DFT results

* Cu$_2$InGaTe$_4$ [I-4]: HSE computed least direct gap 1.21 eV, computed band gap with spin-orbit coupling 0.96 eV; vs measured: Cu2InGaTe4 (alloy, I-42d): band gap = 1.27 eV (film, optical absorption)